Calculated properties

LiZr2N3 (C2/m) was studied in r2SCAN, where its net spin moment equals 0.00 μB/atom.
When Mn2VAl (Fm-3m) is measured, the saturation moment per atom is 0.455 μB (L2_1). Within PBEsol, Heusler Mn2VAl (Fm-3m) is found to have a net spin moment of 0.49 μB/atom.
LaGdCl6 (P-1) was studied in r2SCAN, where its net spin moment equals 0.88 μB/atom.
Ba2NiTeO6 (R-3m) was studied in r2SCAN+U, where its net spin moment equals 0.00 μB/atom.
Within r2SCAN+D4, AgScTi2Se6 (P-31m) is found to have a net spin moment of 0.00 μB/atom.
Within r2SCAN+rVV10, Cs2PaF7 (Pmmn) is found to have a net spin moment of 0.00 μB/atom.
Ti6InAlN2 (Fm-3m) was studied in r2SCAN, where its net spin moment equals 0.00 μB/atom.
VO2 (Fd-3m) was studied in PBE, where its net spin moment equals 0.33 μB/atom.
CrO(OH) (Pnma) was studied in PBE, where its net spin moment equals 0.00 μB/atom.
Within HSE06+D3, SrCd2I6 (R-3m) is found to have a net spin moment of 0.00 μB/atom.
Hg6B8O15 (C2/c) was studied in r2SCAN+rVV10, where its net spin moment equals 0.00 μB/atom.
Mg2Cu3Al (R-3m) was studied in r2SCAN, where its net spin moment equals 0.00 μB/atom.
Within PBE, TlLaSe2 (R-3m) is found to have a net spin moment of 0.00 μB/atom.
CsKNaSb (P-3m1) was studied in HSEsol, where its net spin moment equals 0.00 μB/atom.
Hf4OsCu3 (I4_1/amd) was studied in PBE, where its net spin moment equals 0.00 μB/atom.
Within r2SCAN, Li3Ca4Y2Al9 (R-3m) is found to have a net spin moment of 0.00 μB/atom.
Within PBE, YGaF6 (R-3) is found to have a net spin moment of 0.00 μB/atom.
KPdF3 (Pnma) was studied in r2SCAN, where its net spin moment equals 0.00 μB/atom.
Pt3Ga2Al3 (R-3m) was studied in r2SCAN, where its net spin moment equals 0.00 μB/atom.
Si4P3H7 (P31m) was studied in r2SCAN, where its net spin moment equals 0.00 μB/atom.
Within PBEsol, fergusonite LuNbO4 (C2/c) is found to have a net spin moment of 0.00 μB/atom.
When BiMnO3 (C2/c) is measured, the saturation moment per atom is 0.72 μB (monoclinic distorted perovskite, ceramic, 5 K, magnetometry). Within HSE06, BiMnO3 (C2/c) is found to have a net spin moment of 0.80 μB/atom.
Within r2SCAN, NaIrP (P4/nmm) is found to have a net spin moment of 0.00 μB/atom.
Within r2SCAN, AuScO2 (R-3m) is found to have a net spin moment of 0.00 μB/atom.